Hf2WSiO8 (space group I-4m2)
functional: PET-OMat-S (machine-learned potential)
remark: without LO-TO splitting
highest-frequency Γ mode without LO–TO splitting: 916 cm-1

RuMo (space group P-6m2)
functional: LDA
remark: without LO-TO splitting
highest-frequency Γ mode without LO–TO splitting: 173 cm-1

rock-salt NbC (space group Fm-3m)
functional: PBE
remark: without LO-TO splitting
highest-frequency Γ mode without LO–TO splitting: 511 cm-1
expt.: zone-centre TO phonon = 17 THz, or 567 cm⁻¹ (zone-centre optical mode, TO and LO not distinguished)

GaInSb2 (space group P3m1), pressure: 1 GPa
functional: LDA
remark: without LO-TO splitting
highest-frequency Γ mode without LO–TO splitting: 220 cm-1

WS3 (space group P4/nmm)
functional: rev-vdW-DF2
remark: without LO-TO splitting
highest-frequency Γ mode without LO–TO splitting: 528 cm-1

GeBi2Se2Te2 (space group Imm2)
functional: PET-OMAD-S (machine-learned potential)
remark: without LO-TO splitting
highest-frequency Γ mode without LO–TO splitting: 175 cm-1

Co3PdSi4 (space group R3)
functional: PET-OMat-S (machine-learned potential)
remark: without LO-TO splitting
highest-frequency Γ mode without LO–TO splitting: 394 cm-1

CsNaH2O2 (space group Pm)
functional: PBEsol
remark: without LO-TO splitting
highest-frequency Γ mode without LO–TO splitting: 3730 cm-1

cubic perovskite MgKF3 (space group Pm-3m), biaxial ε_∥ = +2.4%, (001) plane
functional: PBE
remark: without LO-TO splitting
highest-frequency Γ mode without LO–TO splitting: 471 cm-1
expt.: unstrained MgKF3 (Pm-3m): highest zone-centre phonon = 456.7 cm⁻¹ (single crystal, infrared reflectivity at room temperature)

H4PF (space group P63mc)
functional: PBE
remark: without LO-TO splitting
highest-frequency Γ mode without LO–TO splitting: 2173 cm-1

4H-Ge (space group P63/mmc)
functional: LDA
remark: without LO-TO splitting
highest-frequency Γ mode without LO–TO splitting: 295 cm-1
expt.: Ge (diamond cubic, Fd-3m): highest zone-centre phonon = 300.5 cm⁻¹ (300 K, micro-Raman spectroscopy)

wurtzite SiGe, uniaxial strain ε = +2.4% along [11-20]
functional: GFN1-xTB (tight binding)
remark: without LO-TO splitting
highest-frequency Γ mode without LO–TO splitting: 329 cm-1
expt.: Si0.5Ge0.5 (diamond-type random alloy, Fd-3m): highest zone-centre phonon = 490 cm⁻¹ (film, 300 K, Raman scattering)